DFT results

compound; space group; observed; theory; remark; result
TiOBr; Pmmn; a = 3.485 Å (short in-plane axis, on the paper's own axes); revTPSS; it relaxed far from the starting structure; "cell length a 3.384 Å; b-axis lattice constant 4.081 Å; lattice constant c 9.752 Å"
α-CoI2; P-3m1; a = 3.97 Å (CdI2 type); revTPSS; it relaxed far from the starting structure; "cell length a 4.004 Å; lattice constant c 8.315 Å"
NbNi3; Pmmn; a = 4.26, b = 5.116, c = 4.565 Å (diffraction, on the paper's own axes); revPBE; -; "cell length a 4.278 Å; b-axis lattice constant 5.146 Å; lattice constant c 4.579 Å"
Ba3Ta2Se9; P21/c; a = 7.358, b = 12.374, c = 17.593 Å (monoclinic Ba3TM2Se9 type, 273 K, single-crystal XRD, on the paper's own axes); BLYP; it relaxed far from the starting structure; "cell length a 7.825 Å; b-axis lattice constant 13.205 Å; lattice constant c 18.751 Å; β 90.06 °"
gahnite (Al2ZnO4); -; a = 8.086 Å (spinel, X-ray diffraction); HSE; -; cell length a 8.083 Å
NaGe3P3; Pmc21; a = 3.628, b = 8.407, c = 10.332 Å (93 K, diffraction, on the paper's own axes); revPBE; -; "cell length a 3.686 Å; b-axis lattice constant 8.644 Å; lattice constant c 10.719 Å"
V5Ge3; I4/mcm; a = 9.55, c = 4.83 Å (W5Si3 type); HSE06+D3; -; "cell length a 9.492 Å; lattice constant c 4.735 Å"
PdTe2; P-3m1; a = 4.03, c = 5.12 Å (CdI2 type (C6)); r2SCAN+D4; -; "cell length a 4.056 Å; lattice constant c 5.174 Å"
rock-salt SnTe; -; a = 6.33 Å (rock-salt, 300 K); r2SCAN0; -; cell length a 6.351 Å
Be2SiO4; R-3; a = 12.45, c = 8.23 Å (phenakite); vdW-DF-cx; -; "cell length a 12.538 Å; lattice constant c 8.288 Å"
BaLa2In2Se7; Pbam; -; BLYP; -; "cell length a 12.613 Å; b-axis lattice constant 13.480 Å; lattice constant c 4.302 Å"
Na3Sn2ClF6; R-3c; a = 5.741, c = 43.503 Å (296 K, X-ray diffraction); PBE0; -; "cell length a 5.776 Å; lattice constant c 44.043 Å"